[MACE-MPA-0 (machine-learned potential)] Ba2ScSr in F-43m, #216: lowest zone-center optical phonon frequency (negative if imaginary) = 52.34 cm⁻¹
[rVV10] Hf3PtSe8 in P-3m1, +1.6% biaxial strain in the (0001) plane: lowest zone-center optical phonon frequency (negative if imaginary) = 15.68 cm⁻¹
[PBEsol] CuNi2W in I-4m2, #119: lowest zone-center optical phonon frequency (negative if imaginary) = 173.1 cm⁻¹
[PBEsol] Ba4C2CuLiO10 in I-42m, #121, under uniaxial strain of +1.5% in the [100] direction, other dimensions fixed: lowest zone-center optical phonon frequency (negative if imaginary) = 54.64 cm⁻¹
[r2SCAN] GaRe5 in Cmmm, #65, -1.5% equibiaxial strain in (100): lowest zone-center optical phonon frequency (negative if imaginary) = 80.44 cm⁻¹
[r2SCAN] BeKP in P63/mmc, #194: lowest zone-center optical phonon frequency (negative if imaginary) = 94.95 cm⁻¹, average κL at 300 K = 15.23 W m⁻¹ K⁻¹, basal-plane (⊥ c) lattice thermal conductivity at T = 300 K = 20.08 W m⁻¹ K⁻¹, lattice thermal conductivity in the c direction at 300 K = 5.542 W m⁻¹ K⁻¹, average lattice thermal conductivity of the isotopically pure crystal at 300 K = 15.51 W m⁻¹ K⁻¹
[r²SCAN+D3(BJ)] HfZr3Se6Te2 in P3m1, -0.75% biaxial strain in the (0001) plane: lowest zone-center optical phonon frequency (negative if imaginary) = 15.77 cm⁻¹
[MACE-MPA-0 (machine-learned potential)] CaCdSn in P63mc, #186, same cell size and shape as SrCdSn: lowest zone-center optical phonon frequency (negative if imaginary) = 57.11 cm⁻¹
[LDA] TaPt in Cmcm: lowest zone-center optical phonon frequency (negative if imaginary) = 88.66 cm⁻¹
[PET-MAD-S 1.6 (machine-learned potential)] Ge7S2SeTe4 in R3m, #160: lowest zone-center optical phonon frequency (negative if imaginary) = 27.62 cm⁻¹
[HSE06] Ge2LaPdZn in I-4m2, #119: lowest zone-center optical phonon frequency (negative if imaginary) = 47.75 cm⁻¹
[EAM (force field)] AgAu5 in P-62m, #189: lowest zone-center optical phonon frequency (negative if imaginary) = 51.14 cm⁻¹
[PBEsol] L12 Au3Cu, under uniaxial strain of -4.5% in the [111] direction: lowest zone-center optical phonon frequency (negative if imaginary) = 76.72 cm⁻¹
[MACE-MPA-0 (machine-learned potential)] CRuTiV in P-3m1, #164: lowest zone-center optical phonon frequency (negative if imaginary) = 53.13 cm⁻¹
[r2SCAN] cubic Mn3Ga in Fm-3m (remark: doubtful): lowest zone-center optical phonon frequency (negative if imaginary) = 147.4 cm⁻¹
[r2SCAN] chalcopyrite As2MgSi, under 1 GPa pressure: lowest zone-center optical phonon frequency (negative if imaginary) = 83.99 cm⁻¹, average ε∞ = 8.646, orientationally averaged refractive index in the long-wavelength limit = 2.940
[PBEsol] BaHf2O6Sr in R3, #146, under 5 GPa pressure: lowest zone-center optical phonon frequency (negative if imaginary) = 112.3 cm⁻¹, average ε∞ = 4.120, orientationally averaged refractive index in the long-wavelength limit = 2.030, optical birefringence (extraordinary minus ordinary) = -0.083
[SevenNet-l3i5 (machine-learned potential)] Al2GaIr2PdTi3 in Amm2, #38: lowest zone-center optical phonon frequency (negative if imaginary) = 65.79 cm⁻¹
[r²SCAN+rVV10] GeSe2 in P63mc, #186: lowest zone-center optical phonon frequency (negative if imaginary) = 24.04 cm⁻¹
[PBEsol] Ni5Sb in Cmmm, #65: lowest zone-center optical phonon frequency (negative if imaginary) = 139.9 cm⁻¹
[LDA] Ag2Ga2La in I4/mmm, #139: lowest zone-center optical phonon frequency (negative if imaginary) = 52.36 cm⁻¹
[r2SCAN] F2Rb in I4/mmm, #139, same cell size and shape as CsF2: lowest zone-center optical phonon frequency (negative if imaginary) = 44.94 cm⁻¹
[r2SCAN] Mg2Si in Fm-3m: lowest zone-center optical phonon frequency (negative if imaginary) = 266.5 cm⁻¹, average κL at 300 K = 12.85 W m⁻¹ K⁻¹, average lattice thermal conductivity of the isotopically pure crystal at 300 K = 13.96 W m⁻¹ K⁻¹; vs lab value: thermal conductivity 8.2 W/(m K) (300 K)
[PBEsol] MgCd3O4 in P-43m, -1.5% uniaxial strain along [110]: lowest zone-center optical phonon frequency (negative if imaginary) = 74.68 cm⁻¹